Crystal  Space group  Case  Method  Remark  Result  experimental value
Pt3CuNi4  Pmm2  -  PBEsol  -  ΔE_f -0.03 eV per atom  -
Ag7Au  C2/m  -  EAM (force field)  -  lowest zone-center optical phonon frequency (negative if imaginary) 53.28 cm-1  -
SrW2S6  C2/m  -  PBEsol  -  V/N 23.1 Å³ per atom  -
TiV5C4  P4/m  -  GFN1-xTB (tight binding)  -  K_0 173 GPa  -
Bi2InO4F  C2/m  (001)-plane biaxial strain: +1.6%, cell clamped out of plane  HSE06  -  calculated lowest direct bandgap 3.382 eV; median of the energy distribution of optical transitions 7.451 eV  -
Sn3Se5Te  Cm  -  r²SCAN+D3(BJ)  doubtful: it includes the strain energy of another functional's geometry  ΔE_f -0.12 eV per atom  -
ordered In0.625Ga0.25Al0.125N  P3m1  -  PBEsol  -  V/N 13.7 Å³ per atom  -
Ta5W4Ni  P4/mmm  -  PBEsol  without LO-TO splitting  ω_max(Γ) 200 cm-1  -
TiGaF6  R-3  -  PBEsol  -  lowest zone-center optical phonon frequency (negative if imaginary) 97.65 cm-1  -
Au2AgSn  R3m  in the Au2CuSn lattice  HSE06  -  DOS near E_F (about ±0.2 eV) 0.252 states/eV per atom; average v_F 12.38 10⁵ m/s  -
In4PSb3  I-42m  -  SOGGA  -  G_Hill 22.58 GPa; Young's modulus (Voigt–Reuss–Hill average) 58.76 GPa; elastic tensor component C11 69.52 GPa; elastic tensor component C12 39.06 GPa; elastic tensor component C13 39.27 GPa; elastic tensor component C33 68.57 GPa  -
FeZnPb2O6  R3  under uniaxial strain of +3% in the [0001] direction  HSE06  -  largest local spin magnetic moment μ_spin 3.011 Bohr magnetons  -
ordered Ba0.5Sr0.5Cl2  P4/mmm  -  LDA  -  electron effective mass 0.39 mₑ  -
InLiO2  P6_3/mmc  in the YLiO2 lattice  SCAN  -  calculated electronic band gap 1.76 eV  unstrained InLiO2 (tetragonal, I41/amd): band gap = 4.0 eV (powder, UV-vis diffuse reflectance)
CdSiSbAs  I2_12_12_1  -  r2SCAN  -  unit-cell edge length a 6.071 Å; unit-cell parameter b 6.205 Å; c-axis lattice parameter 11.51 Å; density 5.167 g/cm3; mean nearest-neighbor separation 2.515 Å  -
C16H30Si2  P-1  -  r²SCAN+D3(BJ)  doubtful: two programs disagree under rVV10  V/N 9.0 Å³ per atom  volume = 9.78 Å³/atom (178 K, diffraction)
ordered BeHg3S2.5Se1.5  P3m1  -  PBEsol  -  ΔE_f -0.28 eV per atom  -
ordered Mg0.5Cd0.5S  P-4m2  -  r2SCAN  -  Debye temperature (elastic) 271.2 K  -
rutile VO2  -  under uniaxial strain of -0.75% in the [110] direction  MN15-L  -  calculated electronic band gap 0.00 eV  unstrained VO2 (P21/c): band gap = 0.7 eV (300 K)
Nb4W5  I4/mmm  under uniaxial strain of +2.4% in the [110] direction  PBEsol  -  V/N 16.5 Å³ per atom  -
α-quartz GeO2  P3_121  under uniaxial strain of +0.75% in the [1-100] direction  r2SCAN  doubtful  hole effective mass (harmonic mean over directions) 5.495 mₑ  -
GaBr2  P-3m1  -  vdW-DF-cx  -  V/N 26.7 Å³ per atom  -
In2Te  Cmcm  -  r²SCAN+D3(BJ)  -  DOS near E_F (about ±0.2 eV) 0.351 states/eV per atom  -
Ge2H12Al2N2  P2_1/c  -  HSE06  -  calculated lowest direct bandgap 4.471 eV; hole effective mass (harmonic mean over directions) 1.437 mₑ  -